Calculated properties

AsC4SbSn2Zr8 in Imm2 was studied in MACE-MPA-0 (machine-learned potential), where its volume per atom equals 17.5 Å³/atom. Within GGA-PBEsol, BGa3Mo3 in Imm2 is found to have a volume per atom of 13.6 Å³/atom. Co8Fe2MnNi in Cmm2 was studied in GGA-PBEsol (remark: doubtful), where its volume per atom equals 10.5 Å³/atom. Within r²SCAN, Ba5Se4Te in Immm is found to have a volume per atom of 38.1 Å³/atom. Within r2SCAN-L, AlGaK4Li2P4 in I222 is found to have a volume per atom of 22.7 Å³/atom. PtPd3Au2 in P4/mmm was studied in r²SCAN, where its volume per atom equals 15.8 Å³/atom. HfSiTi in P4/nmm was studied in r²SCAN, where its volume per atom equals 17.1 Å³/atom. Within MACE-MPA-0 (machine-learned potential), La4As3N in Pm-3m is found to have a volume per atom of 27.3 Å³/atom. AgAl4Cu3O8 in R-3m was studied in r²SCAN, where its volume per atom equals 10.2 Å³/atom. Within HSE, Cs3ClBr2 in P-3m1 is found to have a volume per atom of 47.6 Å³/atom. BaIrO3 in P63mc was studied in GGA-PBEsol, where its volume per atom equals 14.7 Å³/atom. Experiment gives BaIrO3 (Pm-3m) a volume of 13.79 Å³/atom (diffraction). SSeSr6Te4 in C2/m was studied in MACE-MPA-0 (machine-learned potential), where its volume per atom equals 35.1 Å³/atom. Ba5SrTa2N6 in Amm2 was studied in r²SCAN, where its volume per atom equals 22.8 Å³/atom. Within HSE, CoMo2Rh in Pmmm is found to have a volume per atom of 13.4 Å³/atom. Within PET-OMat-S (machine-learned potential), AgGaHg2Se4 in I-42m is found to have a volume per atom of 28.2 Å³/atom. Within r²SCAN, Co3Fe5 in I4/mmm is found to have a volume per atom of 11.4 Å³/atom.